Simulation summary

Q: What does rev-vdW-DF2 give for magnesium metagermanate in P2_1/m (P = 2 GPa)?
A: The me* is 0.37 m_0.

Task: estimate the PET-OMat-S (machine-learned potential) result for MnP-type palladium monosilicide in Pnma (uniaxial strain ε = +0.75% along [010]).
Answer: V/N 15.1 Å³ per atom
As measured, unstrained PdSi (Pnma) has a volume of 14.65 Å³/atom (diffraction).

Task: estimate the PBEsol result for As3In4Na4P in P1.
Answer: formation energy -0.32 eV per atom

Task: estimate the SCAN+rVV10 result for Sc2S2Se in Immm (+4.5% shear strain between [001] and [100]).
Answer: E_strain 6.341 meV/atom and shear stress τ 2.077 GPa

Q: What does r2SCAN give for CoMgO2 in Pmmm (remark: doubtful: it includes the strain energy of another functional's geometry)?
A: The formation energy is -2.04 eV per atom.

Task: estimate the r2SCAN result for Ca2O6RhZn in C2/m (P = 5 GPa).
Answer: largest local spin magnetic moment μ_spin 1.478 μ_B

Q: What does r2SCAN+rVV10 give for S3Ta4Te5 in Cm?
A: The V/N is 24.7 Å³ per atom.

Q: What does PET-OMat-S+D3(BJ) (machine-learned potential) give for carbon disulfide in Pnma?
A: The formation energy is 0.20 eV per atom.

Q: What does r2SCAN give for Mo2Co in I4/mcm (-0.75% uniaxial strain along [110])?
A: The V/N is 13.8 Å³ per atom.

Q: What does MS0 give for Nb3Pd2Ti3 in R32?
A: The reflectivity at 589 nm is 70.23 %, the refractive index at 589 nm is 2.840, the imaginary part of the refractive index at 589 nm is 4.839, the refractive index at 193 nm is 1.158 and the imaginary part of the refractive index at 193 nm is 2.533.

Task: estimate the PBEsol+SOC result for CdMnSi in P4/nmm (remark: not the ground state).
Answer: magnetic moment per atom 0.71 μ_B/atom

Task: estimate the PBEsol result for V2CrFe9 in P4/mmm (remark: doubtful: it relaxed to a cell whose proportions differ from the given one's by over 8%).
Answer: bulk modulus B0 245 GPa